crystal & symmetry & system & theory & remark & result & lab value \\
\hline
InAl5N6 & Cm & +2.4% biaxial strain in the (100) plane & CHGNet 0.3.0 (machine-learned potential) & - & strain-induced change in total energy 9.669 meV atom⁻¹; avg. in-plane stress (+ = tension) 5.590 GPa & - \\
W2MoS3Se3 & - & ultrathin sheet, +2.4% uniaxial strain in its plane, at right angles to a shortest lattice vector & PBEsol & - & strain-induced change in total energy 6.314 meV atom⁻¹; in-plane uniaxial stress (+ tensile, − compressive) 2.905 N/m & - \\
Na2In2GeS6 & Cc & +1.5% uniaxial strain along [100] & PBE & - & theoretical bandgap 2.2 eV & unstrained Na2In2GeS6 (Cc): band gap = 3.17 eV (powder, 298 K, UV-vis diffuse reflectance) \\
rock-salt germanium monoselenide & Fm-3m & - & PBE & - & cell volume per atom 23 Å³/atom & GeSe (Pnma): volume = 22.57 Å³/atom (diffraction) \\
Ag3Al5 & P4/mmm & +3% biaxial strain in the (001) plane, other dimensions held & r2SCAN & - & N(E) within ~0.2 eV of E_F 0.329 states/eV per atom; avg. in-plane stress (+ = tension) 6.019 GPa & - \\
ordered In0.5Al0.5Sb & P3m1 & - & PBEsol & - & electron effective mass m* 0.03 mₑ & - \\
InAuB2C2 & P-3m1 & - & rVV10 & - & formation energy per atom 0.4 eV per atom & - \\
ordered W0.5Mo0.5Te2 & P-3m1 & +2% uniaxial strain along [0001] & rev-vdW-DF2 & - & mean transverse strain ε_trans -0.126 % & - \\
La2ScAlO6 & P4/mmm & at 5 GPa & PET-MAD-S 1.6 (machine-learned potential) & without LO-TO splitting & highest optical phonon frequency at Γ 765 cm^-1 & - \\
Ni8As6BiSb & Fmm2 & +3% uniaxial strain along [001] & PBE & - & N(E) within ~0.4 eV of E_F 0.622 states/eV per atom; strain-induced change in total energy 4.074 meV atom⁻¹; uniaxial tensile stress (negative in compression) 2.714 GPa & - \\
Sc3GaO6 & R3 & +3% biaxial strain in the (11-20) plane & BLYP & - & theoretical bandgap 4.0 eV & - \\
ZrTiN2 & P4/mmm & at 6 GPa & PBEsol & - & minimum optical phonon frequency ω_min at the Γ point (imaginary modes negative) 231.2 cm^-1 & - \\
rock-salt CsF & Fm-3m & +3% biaxial strain in the (001) plane & PBEsol+D3 & - & theoretical E_g^dir 5.528 eV & - \\
sodium disulfide (NaS) & F-43m & - & PBEsol & - & formation energy per atom 0.0 eV per atom & NaS (P-62m): formation enthalpy = -201.3 kJ/mol (298 K) \\
Cd2ZnF6 & Immm & - & HSE06@PBE & - & theoretical bandgap 5.1 eV & - \\
wurtzite mercuric sulfide & - & - & PBEsol & - & cell volume per atom 26 Å³/atom & HgS (F-43m): volume = 25.05 Å³/atom (diffraction) \\